Simulation summary

DFT-HSE06 gives wurtzite BeO (P63mc) a theoretical largest gap near EF of 9.585 eV and a theoretical ε(lowest unoccupied) − ε(highest occupied) of 9.585 eV. When it is measured, the band gap is 10.6 eV (wurtzite).